Calculated properties

Formula & Space group & System & experiment & Functional & Remark & Result \\
\hline
Fe3B2 & P4/mbm, no. 127 & - & - & PBEsol & doubtful & lattice constant c 2.835 Å \\
α′-Ga2S3 & Cc, no. 9 & (001)-plane biaxial strain: +1.2% & unstrained Ga2S3 (Cc): volume 21.34 Å³/atom (294 K, diffraction) & r2SCAN & - & volume 22.3 Å³ per atom \\
Mn5Mo2 & I4/mmm & - & - & r2SCAN & doubtful & magnetic moment 2.18 μB per atom \\
S & P3221, no. 154 & (11-20)-plane biaxial strain: +1.5% & - & r2SCAN & doubtful & electron effective mass 0.81 electron masses \\
BaZrSn2O6 & P4mm & - & - & PBEsol & - & lattice constant a 4.126 Å; lattice constant c 8.325 Å; density 6.585 g/cm³; mean distance to the nearest neighbour 2.160 Å \\
SrAgAs & P-6m2 & - & SrAgAs (P63/mmc): volume 24.55 Å³/atom (diffraction) & PET-MAD-S 1.6 (machine-learned potential) & - & volume 25.2 Å³ per atom \\
Ca5Pb4Al & P4/mmm & at 0.5 GPa & - & HSE06 & - & calculated band gap 0.00 eV \\
Cd2Be3S5 & I-4m2 & - & - & PBEsol & - & electron effective mass 0.25 electron masses \\
Rb2PdH6 & Fm-3m, no. 225 & (001)-plane biaxial strain: -0.5% & - & PBEsol0 & - & calculated smallest direct gap 5.176 eV; energy relative to the unstrained cell 0.070 meV/atom; mean in-plane stress, positive in tension -0.132 GPa \\
CIF3 & Cmc21 & -1.5% biaxial strain in the (010) plane & - & PBEsol+D3 & - & volume 18.1 Å³ per atom \\
CuWS4 & P2/c, no. 13 & P = 2 GPa & - & PBEsol & - & calculated band gap 0.00 eV \\
CuCd2AlTe4 & I-42m, no. 121 & - & - & HSE06 & - & calculated smallest direct gap 1.827 eV; shear modulus (Hill average) 18.83 GPa; Young's modulus (Hill average) 49.46 GPa; elastic constant C11 60.33 GPa; elastic constant C12 35.84 GPa; elastic constant C13 36.33 GPa \\
MgFePdPt & Pmma, no. 51 & Pmma-ordered, unlike-pair fraction 75% & - & PBEsol & - & density of states within about 0.4 eV of the Fermi level 0.684 states/eV per atom; spin polarisation near the Fermi level -61.44 %; largest spin moment on one atom 3.040 μB; energy relative to the Pmmm order -2.967 meV/atom \\
MnCo3 & P63/mmc, no. 194 & - & - & PBEsol & doubtful & bulk modulus 223 GPa \\
M-type LuTaO4 & - & (100)-plane biaxial strain: -1% & - & PET-OMat-S (machine-learned potential) & - & energy relative to the unstrained cell 2.462 meV/atom; mean in-plane stress, positive in tension -3.398 GPa \\
Rb3TeO3F3 & R3, no. 146 & in the Cs3TeO3F3 lattice & - & HSE06 & - & calculated band gap 4.24 eV \\
Ni2Pd4Cu3In3 & P3m1, no. 156 & - & - & vdW-DF-C09 & - & calculated band gap 0.00 eV \\
Cs2NiIClBr2 & Pm, no. 6 & in the Cs2PtIClBr2 lattice & - & HSE06 & - & mean distance to the nearest neighbour 2.706 Å; mean distance from the Ni site to its 4 nearest neighbours 2.365 Å \\
K4Au2PBi & Amm2, no. 38 & -2% [100] uniaxial strain & - & PET-OMAD-S (machine-learned potential) & - & energy relative to the unstrained cell 0.518 meV/atom; uniaxial stress, positive in tension -0.218 GPa \\
PtAg & Pmmn, no. 59 & - & - & EAM (force field) & - & shear modulus (Hill average) 46.12 GPa; Young's modulus (Hill average) 126.0 GPa; Poisson's ratio (Hill average) 0.365; longitudinal speed of sound in a polycrystal 3.662 km/s; transverse speed of sound in a polycrystal 1.686 km/s; elastic Debye temperature 226.8 K \\
Ta3W2Co & Cmmm, no. 65 & in the Ta3W2Mo lattice & - & BEEF-vdW & - & magnetic moment 0.17 μB per atom \\
HfTaZr & I4mm, no. 107 & - & - & PBEsol & - & density 12.35 g/cm³; mean distance to the nearest neighbour 2.909 Å; lattice constant a 3.412 Å; lattice constant c 10.41 Å; shortest distance from Ta to another atom 2.907 Å \\
Nb4Mn4Ni4Tl3Ga & P-43m & - & - & TM & not the ground state & density of states within about 0.4 eV of the Fermi level 1.104 states/eV per atom; spin polarisation near the Fermi level -28.74 %; largest spin moment on one atom 2.219 μB \\
Fe9Ge & C2/m & no spin & - & PBEsol & - & lattice constant a 12.49 Å; lattice constant b 3.751 Å; lattice constant c 4.853 Å \\